Computed values

According to SevenNet-0+D3(BJ) (machine-learned potential), a Sn-on-Al substitution (Sn_Al) (site 1 of 3) in ordered Ga0.5Al1.5O3 (R3, No. 146) (1 of 12 replaced) has an energy of substitution of 5.35 eV.
At the r²SCAN+rVV10 level, a Zn-on-Ga substitution (Zn_Ga) (site 2 of 2) in ordered Ga0.5Al0.5As (Cm, No. 8) (1 of 9 replaced) shows an energy of substitution of 1.00 eV.
At the PET-OMAD-S (machine-learned potential) level, ordered W0.5Mo0.5Si2 (Cmme, No. 67) shows a frequency of the lowest Γ-point optical mode (negative values denote imaginary frequencies) of 131.1 cm⁻¹.
According to DFT (PBE), a Sb-on-Sn substitution (Sb_Sn) in hafnium nickel tin half-Heusler (1 of 8 replaced) has an energy of substitution of -0.04 eV.
In the lab, bulk FeZr2 (I4/mcm) shows a band gap of 0 eV (a metal, no gap). At the BLYP level, FeZr2 (101) (I4/mcm, No. 140) (6.3-Å-thick slab) shows a calculated band-gap energy of 0.00 eV.
At the PET-OMat-S+D3(BJ) (machine-learned potential) level, a 2D sheet of Sn3S2Se4 (Cm, No. 8) (thickness 1 layer) shows a formation enthalpy of -0.34 eV/atom.
According to DFT (PBE), MoRu (P-6m2) has an a of 2.770 Å, a lattice constant c of 4.447 Å, a crystallographic density Dx of 11.07 g/cm3, an average nearest-neighbor distance ⟨dNN⟩ of 2.739 Å and a min. internuclear distance of 2.739 Å.
According to PET-OMat-S (machine-learned potential), the (11-20) surface of Ga3Al2P2As3 (R3m) (8.0 Å film) has a surface formation energy of 0.65 J m-2.
At the PW91 level, TiZrC2 (P4/mmm) shows a density of electronic states g(E) within roughly 0.2 eV on either side of the Fermi level of 0.155 states/eV per atom and an avg. Fermi velocity vF of 4.830 10⁵ m/s.
According to r²SCAN+rVV10, a (0001)-oriented film of In3Ag2 (around 12 angstroms thick, outermost indium swapped out for tin) has a work function of 4.35 eV.
According to PBE0, a Ta-on-Ru substitution (Ta_Ru) in Ru2LaKO6 (Amm2, No. 38) (1 of 6 replaced) (remark: doubtful) has a net spin magnetisation per cell of 1 μB.
According to DFT (PBEsol), CoFeB (Ima2, No. 46) has a formation enthalpy of -0.35 eV/atom.
At the DFT (PBEsol) level, Cl substituting for Se (next to 4 Cd and 2 Mg) in Mg2SnCdSe4 (P4/mmm) (25% Cl) shows a density of electronic states g(E) within roughly 0.4 eV on either side of the Fermi level of 0.238 states/eV per atom.
At the DFT (PBEsol) level, Co3Ru4 (11-20) (R-3m, No. 166) (5.2-Å-thick slab) shows a work function of 4.58 eV.
At the DFT (PBEsol) level, a neutral vacant O site (Va_O) (site 1 of 3) in ordered Ba0.2Sr0.8O (Immm, No. 71) (calculated in a cell of 30 atoms) shows an avg. 1NN radial relaxation around the defect (+ outward, − inward) of 0.088 Å and a maximum change in position of a host atom of 0.103 Å.
At the DFT (PBEsol) level, Co4Ni3PtB4 (Amm2) (remark: doubtful: the average over energy may be far from the value at the Fermi level itself, and can even change the other way) shows a density of electronic states g(E) within roughly 0.4 eV on either side of the Fermi level of 0.866 states/eV per atom and a spin polarisation in the vicinity of the Fermi level of -27.28 %.